Computed values

r2SCAN gives Mn3TiN3 (P4/mmm) an enthalpy of formation of -0.90 eV atom⁻¹.
r2SCAN+rVV10 predicts that Sn₃CuAs₅ (Cm) has an enthalpy of formation of -0.05 eV atom⁻¹.
r2SCAN predicts that SrCa2O3 (P-3m1) has an enthalpy of formation of -3.11 eV atom⁻¹.
r2SCAN predicts that Bi₃InAu₄HfCa₃ (P4̄3m) has an enthalpy of formation of -0.60 eV atom⁻¹.
r2SCAN+U predicts that Fe2AlO4 (C2/c) has an enthalpy of formation of -2.24 eV atom⁻¹.
r2SCAN predicts that Zn₂Co₃Mg (P6̄2m) has an enthalpy of formation of 0.10 eV atom⁻¹.
r2SCAN predicts that Au₆AgBa₂ (I4/mmm) has an enthalpy of formation of -0.43 eV atom⁻¹.
r2SCAN predicts that AuSr₃PO₂ (Pmma) has an enthalpy of formation of -1.96 eV atom⁻¹.
r2SCAN+U predicts that Li2V3O5 (C2/m) has an enthalpy of formation of -2.43 eV atom⁻¹.
r2SCAN predicts that Ir₂BiO₆ (P3̄1m) has an enthalpy of formation of -0.94 eV atom⁻¹.
r2SCAN gives low-temperature Sn₂Co₃ an enthalpy of formation of 0.10 eV atom⁻¹. When Sn2Co3 (NiAs type, P63/mmc) is measured, the formation enthalpy is -56.4 kJ/mol (298 K).
r2SCAN predicts that FeKO₂ (Fdd2) has an enthalpy of formation of -1.71 eV atom⁻¹. Experiment gives FeKO2 (Pbca) a formation enthalpy of -691 kJ/mol (298 K, thermochemical tables).
r2SCAN predicts that BaLaNiRuO6 (R3) has an enthalpy of formation of -2.28 eV atom⁻¹.
r2SCAN gives Al₂Be₃C₃ (P3m1) an enthalpy of formation of -0.20 eV atom⁻¹.
r2SCAN predicts that Mg2Sc2O5 (Cmcm) has an enthalpy of formation of -3.39 eV atom⁻¹.
r2SCAN+rVV10 predicts that WHf₂O₇ (P1) has an enthalpy of formation of -3.22 eV atom⁻¹.
r2SCAN gives AlSr₂SbO₅ (P2₁) an enthalpy of formation of -2.72 eV atom⁻¹.
r2SCAN gives NiGe₆ (P3̄m1) an enthalpy of formation of -0.04 eV atom⁻¹.
r2SCAN gives Ti₆N₅ (C2/m) an enthalpy of formation of -1.85 eV atom⁻¹.
r2SCAN+U gives MnSnVO6 (P2/c) an enthalpy of formation of -2.10 eV atom⁻¹.
r2SCAN predicts that Cu₂NaO₂ (Pnma) has an enthalpy of formation of -1.00 eV atom⁻¹.
r2SCAN+U predicts that WNb₂Cr₃O₁₂ (I4₁md) has an enthalpy of formation of -2.58 eV atom⁻¹.
r2SCAN+rVV10 predicts that SnNiSb₂S₆ (P2₁/c) has an enthalpy of formation of -0.39 eV atom⁻¹.
r2SCAN+U gives V₆ZrO₈ (I4̄2m) an enthalpy of formation of -2.38 eV atom⁻¹.
r2SCAN+rVV10 predicts that Y2SbO5 (I4mm) has an enthalpy of formation of -2.83 eV atom⁻¹.
r2SCAN+U gives Pd₂NiO₃ (P4₂/mmc) an enthalpy of formation of -0.77 eV atom⁻¹.
r2SCAN+U predicts that W₂Ni₂O₉ (Cmc2₁) has an enthalpy of formation of -1.57 eV atom⁻¹.
r2SCAN predicts that InGdO₂ (P3m1) has an enthalpy of formation of -2.66 eV atom⁻¹.
r2SCAN+rVV10 predicts that Bi₂LaCs₃Se₆ (C2/m) has an enthalpy of formation of -1.31 eV atom⁻¹.
r2SCAN predicts that Mg2Ta2O5 (P-1) has an enthalpy of formation of -2.74 eV atom⁻¹.
r2SCAN+U predicts that Ta₁₀Cu₉F₆₀ (P1̄) has an enthalpy of formation of -3.00 eV atom⁻¹.
r2SCAN gives AlInAg₂O₄ (R3̄m) an enthalpy of formation of -1.54 eV atom⁻¹.